Simulation summary

We ran DFT-PBEsol on ordered Zr$_{0.25}$Ti$_{0.75}$TaSi [I4mm] and found that its mean atomic volume is 16.6 A^3/atom.
When ordered GeS$_{0.2}$Se$_{0.2}$Te$_{0.6}$ [Cm] (biaxially strained by +2% in the (001) plane) is calculated with HISS+SOC, the mean atomic volume is 26.4 A^3/atom.
We ran r2SCAN+SOC on Sr₂OIBr [No. 46] and found that its mean atomic volume is 30.2 A^3/atom.
When CdRbCl$_2$Br [P4/mmm] is calculated with DFT-HSE06, the mean atomic volume is 30.4 A^3/atom.
We ran MS-PBEl on wurtzite ZnS [P6$_3$mc] (ε_[11$\bar{2}$0] = +1.2%, uniaxial) and found that its mean atomic volume is 20.1 A^3/atom. In experiments on unstrained ZnS (P63mc), the volume is 19.81 Å³/atom (diffraction).
When ZnCaNa$_2$F$_6$ [Fm$\bar{3}$m] is calculated with DFT-r2SCAN, the mean atomic volume is 14.6 A^3/atom.
We ran DFT-PBEsol on SnSi3 [R-3m] (-1.5% biaxial strain in the (0001) plane) and found that its mean atomic volume is 22.8 A^3/atom.
When defect stannite Ga$_2$ZnSe$_4$ [I$\bar{4}$2m] is calculated with DFT-r2SCAN, the mean atomic volume is 24.0 A^3/atom.
When ordered In$_{0.8}$Ga$_{0.2}$Sb [Imm2] (biaxially strained by -2.4% in the (001) plane) is calculated with DFT-PBEsol, the mean atomic volume is 32.6 A^3/atom.
When AuLaO [P4/nmm] is calculated with DFT-r2SCAN, the mean atomic volume is 20.7 A^3/atom.
When AlCuNi$_2$ [P4/mmm] is calculated with DFT (LDA), the mean atomic volume is 10.8 A^3/atom.
When TiAgCuSn [F-43m] is calculated with DFT-r2SCAN, the mean atomic volume is 16.8 A^3/atom.
When CoHf$_2$P [Amm2] is calculated with vdW-DF-cx, the mean atomic volume is 15.7 A^3/atom.
When OsLaSi$_3$ [I4mm] (biaxially strained by -3% in the (001) plane) is calculated with rev-vdW-DF2, the mean atomic volume is 17.7 A^3/atom.
When LaBa$_3$ [P4/mmm] is calculated with DFT-r2SCAN, the mean atomic volume is 56.1 A^3/atom.
We ran PET-OMat-S (machine-learned potential) on SrAg5 [F-43m] (at 2 GPa) and found that its mean atomic volume is 20.8 A^3/atom. In the lab, SrAg5 (P6/mmm) at ambient pressure shows a volume of 21.47 Å³/atom (diffraction).